Calculated properties

| Compound | Space group | Functional | Remark | Result | lab value |
|---|---|---|---|---|---|
| B8 MgTe | - | HSE06 hybrid DFT | - | theoretical band gap 1.49 eV | MgTe (phase not stated): band gap 3.6 eV |
| CoCsCl4 | C2/c | r2SCAN+rVV10 | - | net magnetic moment 0.00 μB/atom | - |
| CoMnO3 | R-3 | PBE+U | - | formation energy -1.57 eV/atom | - |
| NbFeSr2O6 | Cmmm | r2SCAN+U | - | net magnetic moment 0.00 μB/atom | - |
| MoReCl7 | P21/c | r2SCAN+U+rVV10 | - | net magnetic moment 0.00 μB/atom | - |
| AlTlSe2 | C2/c | DFT (PBE) | - | density 5.35 g/cm³; energy above competing phases -78 meV/atom; cohesive energy 3.43 eV/atom | - |
| ZrNiSi | Pnma | DFT (PBE) | - | net magnetic moment 0.00 μB/atom | - |
| MgCuI3 | P-3m1 | r2SCAN+rVV10 | - | formation energy -0.81 eV/atom | - |
| CoFe2Mn | F-43m | DFT (PBE) | - | density 8.22 g/cm³; energy above competing phases 82 meV/atom; cohesive energy 4.65 eV/atom; states at Fermi level 0.81 per eV per atom | - |
| TiMnY2O6 | P21/c | r2SCAN+U | - | density 5.33 g/cm³; energy above competing phases 6 meV/atom | - |
| Rh2Cu7O8 | C2/m | r2SCAN meta-GGA | - | largest atomic moment 0.59 μB; magnetisation 0.00 T; size of the spin polarisation at Fermi level 0.0 %; lead of parallel spins over the best other order -11 meV per magnetic atom | - |
| Gd3Au4Bi4 | P-43m | r2SCAN meta-GGA | - | theoretical band gap 0.00 eV | - |
| Tl2CuBrF3 | Aea2 | r2SCAN meta-GGA | - | formation energy -1.58 eV/atom | - |
| BiSbS2F2 | Cmc21 | r2SCAN meta-GGA | - | density 5.53 g/cm³; energy above competing phases 53 meV/atom; cohesive energy 3.38 eV/atom | - |
| BaAlBO3F2 | P63/m | r2SCAN+rVV10 | - | formation energy -3.50 eV/atom | - |
| Cd3Cs2FrAs3 | P-62m | HSEsol | - | theoretical band gap 0.38 eV | - |
| Fe4ErBaO7 | C2 | a test of r2SCAN+U's magnetic order (no splitting calculated) | - | mean altermagnetic splitting in HSE06 0.000 eV | - |
| SiO4H4 | I-4 | r2SCAN+rVV10 | - | formation energy -1.68 eV/atom | SiO4H4 (phase not stated): formation enthalpy -1481.1 kJ/mol (298 K) |
| CuZn2GaSe4 | I-4 | r2SCAN meta-GGA | the crystal is unstable | energy given off on taking up O2 4.77 eV per molecule | - |
| GdBO3 | Pnma | r2SCAN+rVV10 | - | bulk modulus 134 GPa | GdBO3 (monoclinic pseudo-vaterite, C2/c): bulk modulus 170 GPa (nanostructure, 300 K, synchrotron powder XRD in diamond anvil cell) |
| Cu4SrP2 | R-3m | r2SCAN+rVV10 | - | net magnetic moment 0.00 μB/atom | - |
| Sn3Zr5C | P63/mcm | DFT (PBEsol) | - | volume 19.6 Å³/atom | volume 19.82 Å³/atom (diffraction) |
| Mn2TiO5 | P-1 | r2SCAN+U | - | volume 10.6 Å³/atom | - |
| K3LiTi4O10 | Cmcm | r2SCAN+rVV10 | - | volume 13.1 Å³/atom | - |
| nadorite (PbSbO2Cl) | - | HSE06+D3 | - | theoretical least direct gap 2.75 eV; density 7.29 g/cm³; energy above competing phases -71 meV/atom | density 7.02 g/cm³ (nadorite, single crystal, measured specific gravity) |
| Ta11Mo2Ni6 | Cmmm | r2SCAN meta-GGA | - | density 14.41 g/cm³; cohesive energy 6.83 eV/atom; states at Fermi level 1.04 per eV per atom | - |
| tetragonal BiLaOS2 | - | r2SCANh | - | net magnetic moment 0.00 μB/atom | - |
| NaNiV2O6 | Immm | r2SCAN meta-GGA | - | density 4.83 g/cm³; cohesive energy 5.38 eV/atom; states at Fermi level 0.201 per eV per atom | - |
| Zr2Ti2SbAs | I4mm | r2SCAN meta-GGA | - | volume 19.1 Å³/atom | - |
| Sc2TiCo2 | I4/mmm | DFT (PBEsol) | the magnetic order is undecided | net magnetic moment 0.00 μB/atom | - |
| Ga8Mn4Sc | I4/mmm | r2SCAN meta-GGA | - | formation energy -0.25 eV/atom | - |
| MnBa3Se5 | P63/m | r2SCAN+rVV10 | - | volume 29.0 Å³/atom | - |